Computed values

Formula, Symmetry, Case, expt., Functional, Remark, Volume [Å³ per atom]
TiTa, Pmmn, -, -, DFT (PBEsol), -, 17.1
AgCu, R-3m, +0.75% uniaxial deformation along [0001], -, DFT (PBEsol), -, 14.3
Cu8Ge, I4/mmm, at 5 GPa, -, DFT (PBEsol), -, 11.5
Ti3Ni2Si3Ge, Cm, -, -, PET-OMat-S (machine-learned potential), -, 14.0
Mn6Al2BC, R-3m, -, -, DFT (r2SCAN), -, 12.7
HfSi3C4, Amm2, "ordered, space group Amm2", -, DFT-LDA, -, 11.4
LaMnTiGe2, I-4m2, -, -, DFT-LDA, -, 18.1
Sr3Al2Sn4, C2/m, -, -, hybrid DFT (HSE06), -, 29.7
NbMn2Fe, P4/mmm, -, -, DFT (r2SCAN), doubtful: it relaxed to a cell whose proportions differ from the given one's by over 8%, 14.3
AgHSe, Cc, -, -, DFT (r2SCAN), doubtful: it relaxed to a cell whose proportions differ from the given one's by over 8%, 20.0
ordered In0.25Ga0.75Sb0.75As0.25, R3m, -3% uniaxial deformation along [11-20], -, DFT (PBEsol), -, 28.0
USiS, P4/nmm, -, volume 19.59 Å³/atom (diffraction), DFT (PBEsol), -, 18.0
ordered In0.5Ga0.5B2As3, Cm, -, -, PET-OMat-S (machine-learned potential), -, 17.4
CaIrAlSn, Cmc21, at 2 GPa, -, HISS, -, 20.1
BS, Fmm2, -, -, vdW-DF3-opt1, -, 13.8
AlTeF, P-1, -, -, HSE06+D3(BJ), -, 21.5
NbWAgCu, Pmm2, -, -, PET-OMat-S (machine-learned potential), -, 16.0
ordered Rb2Te0.5S0.5Se2, Cm, +0.8% (100) biaxial strain, -, MACE-MPA-0 (machine-learned potential), -, 37.4
TaNb3As2P2, Cm, -, -, r2SCAN+rVV10, -, 16.7
BC2V6, R-3, +1% (0001) biaxial strain, -, DFT (PBEsol), -, 11.0
Ir3Co4Ag, Cm, -, -, DFT (PBEsol), -, 12.7
Ni2AuZn, P4/mmm, -, -, DFT (r2SCAN), -, 12.8
Ba2SrWSe6, C2/m, -, -, PET-MAD-S 1.6 (machine-learned potential), -, 30.2
HfSe2, R-3m, -, -, DFT-LDA, -, 24.2
NbAu4, R-3m, -, -, hybrid DFT (HSE06), -, 17.5
C4H8N2O2Se, P-1, at 4.5 GPa, -, PET-OMat-S+D3(BJ) (machine-learned potential), -, 8.0
RhB, P63/mmc, -, -, DFT (r2SCAN), -, 10.1
dimorphite (As4S3), -, under 1 GPa, As4S3 (Pnma) at ambient pressure: volume 26.28 Å³/atom (diffraction), rev-vdW-DF2, -, 24.0
AgGa4AlSe8, P-42m, -, -, DFT (r2SCAN), -, 25.0
CeAu2Sn2, I4/mmm, -, -, PET-OMat-S (machine-learned potential), doubtful: it relaxed to a cell whose proportions differ from the given one's by over 8%, 25.3
LaYAl2O6, Imm2, under 9 GPa, -, SevenNet-0 (machine-learned potential), -, 10.3
MgAl2TiO6, P-3m1, -, -, DFT (r2SCAN), -, 10.8